First-principles data

rock-salt NbC by PBE0 (remark: the same as without the splitting, since it is a metal in PBE0) -> highest phonon at Γ with LO-TO splitting 549 cm⁻¹
P2Se5 (P21/c) by optB88-vdW -> volume 27 Å³/atom; vs experiment: volume = 26.97 Å³/atom (295 K, diffraction)
3C-AlN by MS2 -> TO phonon at Γ 665 cm⁻¹; vs experiment: zone-centre TO phonon = 655 cm⁻¹ (zincblende)
rock-salt SmTe (Fm-3m), 4f electrons in the valence, on the r2SCAN+U structure by B3LYP -> theoretical least direct gap 1.40 eV; vs experiment: band gap = 0.65 eV
Heusler SnMnPd2 by AM05 -> net moment 1.0 μB/atom; vs experiment: net moment = 1.06 μB/atom
Ba2YCu4O8 (Cmmm) by B3LYP -> lattice constant a 3.877 Å, lattice constant b 28.004 Å, lattice constant c 3.902 Å; vs experiment: a = 3.871, b = 27.231, c = 3.84 Å (295 K, diffraction, on the paper's own axes)
CsTi3Bi5 (P6/mmm) by r2SCAN -> cohesive energy 3.28 eV per atom
HgGdCsSe3 (Cmcm) by r2SCAN+D4 -> lattice constant a 4.287 Å, lattice constant b 15.961 Å, lattice constant c 11.135 Å; vs experiment: a = 4.238, b = 15.73, c = 11.011 Å (153 K, diffraction, on the paper's own axes)
Ca2InNbO6 (P21/c) by r2SCAN0 -> theoretical band gap 6.3 eV
FeNaO2 (Pna2_1) by r2SCAN0 -> theoretical band gap 5.8 eV
HgCs2Se2 (Pbam) by PBEsol -> lattice constant a 8.188 Å, lattice constant b 10.281 Å, lattice constant c 4.720 Å; vs experiment: a = 8.185, b = 10.33, c = 4.711 Å (100 K, diffraction, on the paper's own axes)
ZnAs (Pbca) by B3LYP -> lattice constant a 5.842 Å, lattice constant b 7.380 Å, lattice constant c 7.740 Å; vs experiment: a = 5.677, b = 7.28, c = 7.559 Å (X-ray diffraction, on the paper's own axes)
Sr2CaWO6 (P21/c) by vdW-DF3-opt2 -> theoretical least direct gap 3.19 eV; vs experiment: band gap = 3.51 eV (double perovskite, powder, optical gap quoted from earlier work)
KF (Fm-3m) by BEEF-vdW -> longitudinal speed of sound 4.55 km/s, transverse speed of sound 2.63 km/s, Debye temperature 315 K; vs experiment: longitudinal speed of sound = 4.64 km/s (298 K), transverse speed of sound = 2.549 km/s (rock salt, 300 K, Hill average of single-crystal constants, ultrasonic pulse), Debye temperature = 335 K
zinc-blende AlAs (F-43m) by HSE06 -> theoretical least direct gap 2.81 eV; vs experiment: smallest direct gap = 3.1 eV (0 K, at zone centre)
inverse spinel In2MgS4 (Imma) by HSE06 (remark: in the model cell's axes, which needn't be the real crystal's) -> elastic constant C11 129 GPa, elastic constant C12 37.9 GPa, elastic constant C13 64.2 GPa, elastic constant C33 98.0 GPa, elastic constant C44 42.0 GPa, elastic constant C66 16.8 GPa
NiLa3 (Pnma) by vdW-DF-cx -> energy of formation -0.2 eV/atom; vs experiment: formation enthalpy = -52.1 kJ/mol, or -0.135 eV/atom
MnIrSn (F-43m) by BLYP (remark: in its own antiferromagnetic order) -> net moment 0.0 μB/atom
NaCl-type YbS by r2SCAN -> energy of formation -2.5 eV/atom; vs experiment: formation enthalpy = -97.9 kcal/mol (298 K)
GdCd4O(BO3)3 (Cm) by revPBE+D3 -> volume 12 Å³/atom; vs experiment: volume = 12.04 Å³/atom (293 K, diffraction)
Ti4Sm2BaO12 (Pm) by HSEsol (remark: 4f levels left out) -> theoretical band gap 3.8 eV
cubic Laves phase Co2Sc by RPBE -> volume 14 Å³/atom; vs experiment: volume = 13.63 Å³/atom (diffraction)
ErPO4 (I41/amd) by AM05 (remark: 4f levels left out) -> theoretical band gap 6.2 eV
Bi4Si3O12 (I-43d) by HSE06+D3 -> volume 14 Å³/atom; vs experiment: volume = 14.32 Å³/atom (diffraction)
Nd2Te3 (Pnma) by LDA (remark: 4f levels left out) -> theoretical band gap 0.0 eV; vs experiment: Nd2Te3 (Th3P4 type, I-43d): band gap = 0.6 eV
AgCs2F4 (Cmce) by r2SCAN+D4 -> theoretical least direct gap 1.26 eV
RbBO2 (R-3c) by revPBE+D3 -> volume 17 Å³/atom; vs experiment: volume = 16.12 Å³/atom (293 K, diffraction)
Sn3HgCs2S8 (P2_12_12_1) by SCAN -> energy of formation -0.7 eV/atom
rock-salt LiCl by LDA -> TO phonon at Γ 228 cm⁻¹; vs experiment: zone-centre TO phonon = 191 cm⁻¹ (infrared reflectivity oscillator fit)
BaLiB9O15 (R-3c) by LAK -> energy of formation -2.7 eV/atom
Fe2Ca2O5 (Pnma) by HSE06+D3 -> spin moment of Fe 3.92 μB; vs experiment: ordered moment = 4.5 μB (for Fe, 4.2 K)
omeiite (OsAs2), at the r2SCAN geometry by HSE06 with spin-orbit coupling -> theoretical least direct gap 1.51 eV